Simulation summary

Within PBEsol, Al₂InP₃ (space group No. 44) is found to have a unit cell dimension a of 3.958 Å, a b of 11.87 Å, a unit cell dimension c of 5.603 Å, a density of 3.302 g cm⁻³, an average nearest-neighbor distance of 2.390 Å and an average bond length from In to its 4 closest atoms of 2.533 Å.
Cu substituting for Zn in Mg3ZnO4 (space group P4/mmm) (1 in 4) was studied in LDA+U, where its total spin moment per cell equals 1 Bohr magnetons and its max. atomic spin moment m_s equals 0.655 Bohr magnetons.
Within r2SCAN, Zr₄C₃N (space group No. 221) is found to have an electronic density of states near the Fermi level (within about 0.4 eV) of 0.199 states/eV per atom.
The (1 0 0) surface of rutile titanium dioxide (13.8 Å film) was studied in PBE, where its γ_surf equals 0.59 J m⁻². In experiments on TiO2 (rutile, P42/mnm), the mean surface energy is 2.2 J/m² (anhydrous surface).
Within PBEsol, the (1 1 0) surface of PaSO (space group No. 216) (8.4 Å film) (remark: doubtful: the cells may differ in a second way, such as a distortion that only some of them made, so their differences needn't come from the stated change) is found to have a WF of 3.74 eV.
The (1 1 0) surface of diamond cubic silicon (7.7 Å film, hydrogen-capped) was studied in revTPSS, where its valence band maximum below the vacuum level equals 4.84 eV.
Within PBEsol, the (112̄0) surface of wurtzite cadmium oxide (3.6 Å film) is found to have a valence band maximum below the vacuum level of 5.69 eV.
A slab cut parallel to the (110) plane of CdHf (about 9 Å thick ({100} on the underlying cubic axes)) was studied in r2SCAN, where its WF equals 3.81 eV.
The (1 0 0) surface of orthorhombic SnAg₃ (7.2 Å film) was studied in r²SCAN+rVV10, where its WF equals 4.52 eV.
A 2D sheet of SnSSe (space group No. 156) (3 layers) was studied in optB88-vdW, where its energy of cleavage equals 0.37 J m⁻².
Within r2SCAN, Ge₉Sn₂Si (space group No. 8) is found to have an average volume per atom of 24.4 Å3/atom.
The (1 1 1) surface of AgAl₃ (space group No. 221) (7.0 Å film) was studied in PBE+D3, where its electronic density of states near the Fermi level (within about 0.2 eV) equals 0.372 states/eV per atom.
GaAl₂Li₃O₆ (space group No. 157) was studied in r2SCAN, where its calculated E_gap equals 1.91 eV.
A neutral Cu vacancy in a sheet of CdCuAsBr (36-atom cell, from the pure elements) was studied in PBEsol (remark: doubtful), where its defect formation energy equals 0.37 eV.
SnSi₇ (space group No. 156) was studied in PBEsol, where its electronic density of states near the Fermi level (within about 0.4 eV) equals 0.099 states/eV per atom.
Within WC, Cd4Zn2Te3S3 (space group C2) is found to have a CBM effective mass of 0.08 m_0.
wurtzite CuCl (space group P63mc) was studied in PBE, where its unit cell dimension a equals 3.830 Å, its unit cell dimension c equals 6.340 Å, its density equals 4.081 g cm⁻³, its average nearest-neighbor distance equals 2.341 Å and its minimum interatomic distance equals 2.341 Å. In experiments on CuCl (P63mc), a = 3.91, c = 6.42 Å (high-temperature form, above 412 C). In experiments on CuCl (sphalerite, F-43m), the density is 4.139 g/cm³ (298 K, X-ray density).
A neutral Pb vacancy (site 2 of 2) in Pb3Sn2S5 (space group C2/m) (30-atom cell) was studied in r2SCAN, where its calculated widest band gap in the vicinity of the Fermi level equals 0.411 eV and its calculated E_gap (HOMO-LUMO) equals 0.000 eV.
Pb substituting for In (next to 6 In and 6 Ti) in ZrTiInN (space group P-6m2) (1 in 8) was studied in PBE, where its unit cell dimension a equals 3.201 Å, its unit cell dimension c equals 14.58 Å, its mean dopant-site bond length (CN = 12) equals 3.111 Å and its ΔV_atom/V_atom equals 0.430 %.
Within HSE06+D4, N substituting for O (site 3 of 3) in Mg2Zn3O5 (space group Imm2) (20% N) is found to have a calculated E_gap (HOMO-LUMO) of 0.000 eV.
The (112̄0) surface of GaIn₂PAs₂ (space group No. 156) (8.3 Å film) was studied in LDA, where its CBM depth below vacuum equals 4.10 eV.
Within PBE, Zn substituting for Pt in B19 TiPt (space group Pmma) (1 in 16) is found to have a unit cell dimension a of 4.632 Å, a b of 2.774 Å, a unit cell dimension c of 4.882 Å, a mean dopant-site bond length (CN = 12) of 2.825 Å and a ΔV_atom/V_atom of -0.024 %.
Within r²SCAN+SOC, Ta₂AgLiTe₆ (space group No. 12) is found to have a calculated E_gap of 0.00 eV.
Within PW91, a neutral H vacancy (next to 2 Ga) in GaAlH₆ (space group No. 74) (32-atom cell, from the pure elements) (remark: doubtful: it includes the strain energy of another functional's geometry) is found to have a defect formation energy of 0.64 eV.
The (1 1 0) surface of chalcopyrite copper indium diselenide (space group No. 122) (4.2 Å film) was studied in PBE+D4, where its CBM depth below vacuum equals 4.05 eV. When CuInSe2 (I-42d) is measured, the electron affinity is 4.58 eV.
Within SevenNet-l3i5 (machine-learned potential), Hf₂SnZrBa₄O₁₂ (space group No. 139) is found to have an isotropic shear modulus μ (Hill approximation) of 92.99 GPa, an aggregate Young's modulus Y (VRH) of 231.8 GPa and an ω_max(Γ) of the simulation cell of 770.1 1/cm.
Within PBE, a slab cut parallel to the (001) plane of TaC (tantalum carbide) (about 9 Å thick, with Zr for the outermost Ta) is found to have a WF of 2.89 eV.
Within HSE06, antiferrodistortive strontium titanate is found to have a calculated minimum direct band gap of 3.357 eV. Experimentally, it has a band gap of 3.2 eV (single crystal, 4.2 K, spectroscopic ellipsometry).
The (1 0 0) surface of AlZnPd₄ (space group No. 31) (8.1 Å film) was studied in PBEsol, where its electronic density of states near the Fermi level (within about 0.2 eV) equals 0.386 states/eV per atom.
Within PBEsol, a sheet of Bi2Te2S is found to have a CBM depth below vacuum of 4.65 eV.
MoTa₅C₆ (space group No. 12) was studied in PBEsol, where its unit cell dimension a equals 10.36 Å, its b equals 3.129 Å, its unit cell dimension c equals 8.844 Å, its density equals 13.73 g cm⁻³, its average nearest-neighbor distance equals 2.196 Å and its lattice angle β of the conventional cell equals 115.2 °.
Within PBEsol, a neutral O vacancy (next to 2 Ge) in SiGe3N4O2 (space group P1) (30-atom cell) is found to have a mean radial shift ⟨Δr⟩ of the defect's first neighbours (negative if inward) of -0.268 Å and a maximum host-atom displacement Δr_max of 0.309 Å.